Computed values

Calculations on Sc₂GeO₅ (#15) with PBEsol yield an average volume per atom of 12.6 Å^3/atom. When Sc2GeO5 (C2/c) is measured, the volume is 12.69 Å³/atom (diffraction).
With PBEsol, we obtain for Al2Ga3Sb3Se3 (Pmm2) an average volume per atom of 27.9 Å^3/atom.
With PET-OMat-S (machine-learned potential), we obtain for Mn₃CuFe₂Ge₆ (#12) an average volume per atom of 14.9 Å^3/atom.
With HSE06, we obtain for TiPd₇ (#139) an average volume per atom of 14.8 Å^3/atom.
With HSE06, we obtain for Ga₈S₈TeSe₃ (#25) an average volume per atom of 25.4 Å^3/atom.
Calculations on cristobalite silica (#92) with rigid-ion Morse (force field) yield an average volume per atom of 13.3 Å^3/atom. When SiO2 (P41212) is measured, the volume is 14.27 Å³/atom (296 K, diffraction).
With rigid-ion Morse (force field), we obtain for Sc₂Ge₂O₇ (scandium pyrogermanate) (#14) an average volume per atom of 12.5 Å^3/atom.
With PBEsol, we obtain for Mg₄La₂PtAg (#38) an average volume per atom of 23.6 Å^3/atom.
Calculations on Si4SeS3 (C2) with LDA (remark: doubtful: it relaxed to a cell whose proportions differ from the given one's by over 8%) yield an average volume per atom of 22.7 Å^3/atom.
With PET-OMat-S (machine-learned potential), we obtain for Cu2MgTiSTe3 (Cm) an average volume per atom of 26.5 Å^3/atom.
Calculations on SnZnSeTe (P63mc) with rVV10 yield an average volume per atom of 31.2 Å^3/atom.
With PBEsol, we obtain for KGaTe₂ (#122) an average volume per atom of 35.2 Å^3/atom.
Calculations on Na₂HgGeS₄ (#42) with PBEsol yield an average volume per atom of 24.9 Å^3/atom.
With PET-MAD-S 1.6 (machine-learned potential), we obtain for BaSrZn₄AlSn₃ (#24) an average volume per atom of 23.9 Å^3/atom.
Calculations on Rh₃CuGa₄ (#139) with PBEsol yield an average volume per atom of 13.5 Å^3/atom.
Calculations on Mn₂IrCo₂AuAl₂ (#115) with PBEsol yield an average volume per atom of 13.0 Å^3/atom.
Calculations on RbLaS₂ (#166) with WC yield an average volume per atom of 30.0 Å^3/atom. Experiment gives it a volume of 30.54 Å³/atom (293 K, diffraction).
With AM05, we obtain for Cd₂Zn₂Hg₂S₃Se₃ (#8) an average volume per atom of 25.2 Å^3/atom.
With HSE03, we obtain for B₅P₂AsBiSb (#1) an average volume per atom of 14.6 Å^3/atom.
With PBEsol, we obtain for CoAu₅In₄ (#8) an average volume per atom of 19.6 Å^3/atom.
Calculations on BaAuGa (#198) with r2SCAN yield an average volume per atom of 28.2 Å^3/atom.
Calculations on RbRuF₆ (rubidium hexafluororuthenate(V)) (#166) with r2SCAN yield an average volume per atom of 16.2 Å^3/atom.
With rev-vdW-DF2, we obtain for Hf₂PtS₂Te₂Se₂ (#8) an average volume per atom of 25.2 Å^3/atom.
With PBEsol, we obtain for Hf₄AuC₂P (#187) an average volume per atom of 15.4 Å^3/atom.
Calculations on Zn₂Si (#225) with WC yield an average volume per atom of 16.5 Å^3/atom.
With r2SCAN, we obtain for Ga₃Al₂P₄Sb (#160) an average volume per atom of 21.9 Å^3/atom.
With r2SCAN+D3(BJ), we obtain for Ta₂WVS₈ (#25) an average volume per atom of 18.7 Å^3/atom.
Calculations on BaAgSi (#194) with PET-OMAD-S (machine-learned potential) yield an average volume per atom of 27.0 Å^3/atom.
With r2SCAN, we obtain for Y4InSe3 (I4/mmm) an average volume per atom of 25.6 Å^3/atom.
With PBEsol, we obtain for FeNiPt₅ (#44) an average volume per atom of 14.0 Å^3/atom.
With PBEsol, we obtain for Li₅CuO₄ (#2) an average volume per atom of 8.8 Å^3/atom.
Calculations on MoNi₃ (#194) with r2SCAN yield an average volume per atom of 11.6 Å^3/atom. Experiment gives MoNi3 (Pmmn) a volume of 11.90 Å³/atom (diffraction).